Cu<sub>8</sub>Sb, slab model of the (110) surface, ~11 Å thick, outermost Cu replaced by Au by HISS (remark: doubtful) => density of states within about 0.2 eV of the Fermi energy 0.242 states/eV per atom
Hf<sub>2</sub>Ni<sub>2</sub>Si<sub>3</sub> (P2<sub>1</sub>/m, no. 11), Si-site Ge (3-fold site), 1 out of 12 by DFT-PBEsol => substitution energy 0.5 eV
InAl<sub>2</sub>NP<sub>2</sub> (I-4m2, no. 119), (100) surface plane, slab thickness = 9.4 Å by DFT (r2SCAN) => ionization energy 4.9 eV
D019 Ti<sub>3</sub>Sn by PET-MAD-S 1.6 (machine-learned potential) => volume per atom 18 A^3/atom
CaSc<sub>4</sub>Pd<sub>5</sub>, slab model of the (110) surface, film thickness ~9 Å, plane indexed on the ordered lattice, Ba replacing the outermost Ca atoms by DFT (r2SCAN) => calculated energy gap 0.0 eV
La<sub>2</sub>Ti<sub>2</sub>O<sub>7</sub> (C2/m, no. 12), (110) surface plane, slab thickness = 17.3 Å by hybrid DFT (HSE06) => ionization energy 7.1 eV
ZrRh<sub>5</sub>Al<sub>4</sub> (P4/mmm, no. 123), (101) surface plane, slab thickness = 8.7 Å by hybrid DFT (HSE06) => density of states within about 0.2 eV of the Fermi energy 0.292 states/eV per atom
MgBe<sub>2</sub>Te<sub>3</sub> (Cc, no. 9) by hybrid DFT (HSE06) => calculated width of the largest electronic gap close to E<sub>F</sub> 2.751 eV, calculated ε(lowest unoccupied) − ε(highest occupied) 2.751 eV
MgAu<sub>2</sub>ZnAl (P3m1, no. 156) by DFT (r2SCAN) => a-axis length 4.453 angstrom, c 5.225 angstrom, theoretical density 9.451 g/cm3, average nearest-neighbor distance 2.556 angstrom, shortest interatomic distance d<sub>min</sub> 2.513 angstrom
2H-NbTe2 (P63/mmc), sheet, 1 layer by BEEF-vdW => cleaving energy 0.3 J/m2
Dy2CuGa (P4/mmm) by DFT-PBEsol (remark: not the ground state) => density of states within about 0.2 eV of the Fermi energy 4.791 states/eV per atom, Fermi velocity averaged over the Fermi surface 0.594 10⁵ m/s, spin polarization near E<sub>F</sub> -84.89 %, highest spin moment of any atom 4.682 Bohr magnetons
ordered Mg<sub>0.5</sub>Hg<sub>0.25</sub>Zn<sub>0.25</sub>S (I-42m, no. 121) by hybrid DFT (HSE06) => formation energy from the elements -1.1 eV/atom
1T-PdSe<sub>2</sub> (P-3m1, no. 164), Pd-site Sn, 1 out of 9 by r2SCAN+rVV10 => a-axis length 3.760 angstrom, c 5.042 angstrom, ⟨d<sub>NN</sub>⟩ (dopant site, 6-fold coordination) 2.659 angstrom, relative change in mean atomic volume 3.237 %
WN<sub>2</sub> (Fm-3m, no. 225) by DFT (r2SCAN) => volume per atom 10 A^3/atom; vs measured: WN2 (R-3m): volume 13.18 Å³/atom (diffraction)
Pb<sub>4</sub>SnSe<sub>3</sub>Te<sub>2</sub> (Cm, no. 8) by PET-OMAD-S (machine-learned potential) => volume per atom 30 A^3/atom
RuWO5 (Amm2), (110) surface, 4.0 Å film by DFT (r2SCAN) => γ<sub>surf</sub> 1.1 J/m2
Ir3Ni (P-6m2) by r2SCAN+SOC => density of states within about 0.4 eV of the Fermi energy 1.280 states/eV per atom
IrPt<sub>2</sub>CuAl<sub>8</sub> (C222, no. 21), neutral missing Pt atom (next to 8 Al and 2 Ir), 36-site supercell, all Δμ = 0 relative to the elemental phases by PET-OMat-S (machine-learned potential) => formation enthalpy 2.1 eV
Mg2Hg3Zn2SbTe6 (P1), middle pair by DFT (r2SCAN) => a-axis length 8.979 angstrom, lattice constant b 10.18 angstrom, c 11.85 angstrom, d<sub>min</sub>(Sb–Sb) 4.579 angstrom
WPd<sub>2</sub>Pt<sub>6</sub> (Immm, no. 71) by PET-OMAD-S (machine-learned potential) => volume per atom 15 A^3/atom
rocksalt TiC (Fm-3m, no. 225), Ti-site Nb, 1 out of 27 by SG4 => density of states within about 0.4 eV of the Fermi energy 0.170 states/eV per atom
Mn<sub>2</sub>ZnC (P6<sub>3</sub>/mmc, no. 194), neutral missing Zn atom, 32-site supercell by PBEsol+DMFT => highest long-lived on-site d-electron moment in the paramagnetic (PM) phase 2.150 Bohr magnetons, largest equal-time local magnetic moment of any d shell 2.739 Bohr magnetons
NaRuPb2O6 (P21/c), (001) surface, 16.1 Å film by DFT (r2SCAN) => E<sub>vac</sub> − E<sub>F</sub> 4.5 eV
YNi<sub>2</sub>Ga (P6<sub>3</sub>/mmc, no. 194), (11-20) surface plane, slab thickness = 10.2 Å by MACE-MPA-0 (machine-learned potential) => γ<sub>surf</sub> 1.4 J/m2
PtAgCuAl<sub>3</sub> (Pmm2, no. 25), neutral Al on the Cu site, 24-site supercell, all Δμ = 0 relative to the elemental phases by PET-OMAD-S (machine-learned potential) => formation enthalpy 0.3 eV
RhAg2F8 (C2/m), (100) surface, 9.6 Å film by hybrid DFT (HSE06) (remark: doubtful: it includes the strain energy of another functional's geometry) => γ<sub>surf</sub> 0.3 J/m2
Al2SnO5 (Cmcm), neutral O vacancy (next to 2 Al and 1 Sn), 48-atom cell by DFT (r2SCAN) => calculated width of the largest electronic gap close to E<sub>F</sub> 3.234 eV, calculated ε(lowest unoccupied) − ε(highest occupied) 3.234 eV
CaMgAu<sub>2</sub> (R-3m, no. 166), (11-20) surface plane, slab thickness = 7.0 Å by r2SCAN+SOC => E<sub>vac</sub> − E<sub>F</sub> 3.1 eV
ZrMnPt2 (P4/mmm) by r2SCAN+rVV10 => density of states within about 0.4 eV of the Fermi energy 0.536 states/eV per atom, spin polarization near E<sub>F</sub> -70.34 %, highest spin moment of any atom 3.587 Bohr magnetons
Zr<sub>3</sub>InC (Pm-3m, no. 221), Zr-site Nb, dopant: Nb, 4.17% by hybrid DFT (HSE06) => density of states within about 0.4 eV of the Fermi energy 0.412 states/eV per atom
Ni7GaAs2 (I4/mmm), (100) surface, 7.2 Å film by PET-OMat-S (machine-learned potential) (remark: doubtful: the cells may differ in a second way, such as a distortion that only some of them made, so their differences needn't come from the stated change) => γ<sub>surf</sub> 1.3 J/m2
La<sub>3</sub>ZnIn<sub>2</sub> (P-3m1, no. 164), (10-10) surface plane, slab thickness = 4.7 Å by DFT (r2SCAN) => density of states within about 0.2 eV of the Fermi energy 0.968 states/eV per atom